{"formula": "TeSe5", "sg": "P1", "case": "ε = -3% along [001], all other strain components zero", "xc": "hybrid DFT (HSE06)", "calculated band gap [eV]": 0.91}
{"formula": "HfO2 (hafnium oxide)", "sg": "Pca2_1", "experimental value": "HfO2 (monoclinic, P21/c): band gap = 5.7 eV", "xc": "HSE06@PBE", "calculated band gap [eV]": 6.23}
{"formula": "Sn4S7Se", "sg": "Pm", "case": "+1.5% uniaxial deformation along [100]", "xc": "HSE06@PBE", "calculated band gap [eV]": 1.43}
{"formula": "chalcopyrite GaCuSe2", "sg": "I-42d", "experimental value": "band gap = 1.68 eV (chalcopyrite, 300 K)", "xc": "DFT-PBEsol", "remark": "doubtful: the gap is so narrow that the bands may be crossed or inverted", "calculated band gap [eV]": 0.14}
{"formula": "Ag2Se (silver selenide)", "sg": "Pn-3m", "experimental value": "Ag2Se (P212121): band gap = 0.2 eV (polycrystal)", "xc": "HSE06@PBE", "calculated band gap [eV]": 2.61}
{"formula": "ZrVF6 (zirconium vanadium fluoride)", "sg": "Fm-3m", "xc": "DFT (r2SCAN)", "calculated band gap [eV]": 1.73}
{"formula": "CrMoB8 (chromium molybdenum boride)", "sg": "C2/m", "case": "under biaxial strain of +3% in the (010) plane, other dimensions fixed", "xc": "DFT-PBEsol", "calculated band gap [eV]": 0.00}
{"formula": "TiTaMo6 intermetallic", "sg": "P4/mmm", "case": "under 1.5 GPa pressure", "xc": "revPBE", "calculated band gap [eV]": 0.00}
{"formula": "TaNbN2 (tantalum niobium nitride)", "sg": "P-6", "case": "+0.75% shear, axes [11-20] and [1-100]", "xc": "DFT-PBE", "calculated band gap [eV]": 0.00}
{"formula": "InS (indium sulfide)", "sg": "R3m", "case": "at the lattice parameters of InSe", "experimental value": "unstrained InS (Pnnm): band gap = 1.9 eV (single crystal, 300 K, optical measurements)", "xc": "HSEsol", "calculated band gap [eV]": 0.93}
{"formula": "GaNaP2S7", "sg": "C2", "xc": "hybrid DFT (HSE06)", "calculated band gap [eV]": 3.05}
{"formula": "HfNb3N4 (hafnium niobium nitride)", "sg": "C2/c", "xc": "DFT-PBEsol", "calculated band gap [eV]": 0.00}
{"formula": "InScB2O6", "sg": "R-3", "case": "+2.4% uniaxial deformation along [1-100]", "xc": "DFT-PBE", "calculated band gap [eV]": 4.03}
{"formula": "PbS2O5", "sg": "P2_1/c", "case": "at the lattice parameters of PbSe2O5", "xc": "hybrid DFT (HSE06)", "calculated band gap [eV]": 5.05}
{"formula": "ScGe2NbO6", "sg": "Amm2", "case": "-3% (001) biaxial strain", "xc": "GW (G0W0@PBE)", "calculated band gap [eV]": 4.18}
{"formula": "Cr3Mn3Ir2 intermetallic", "sg": "P-6m2", "xc": "r2SCAN+rVV10", "calculated band gap [eV]": 0.00}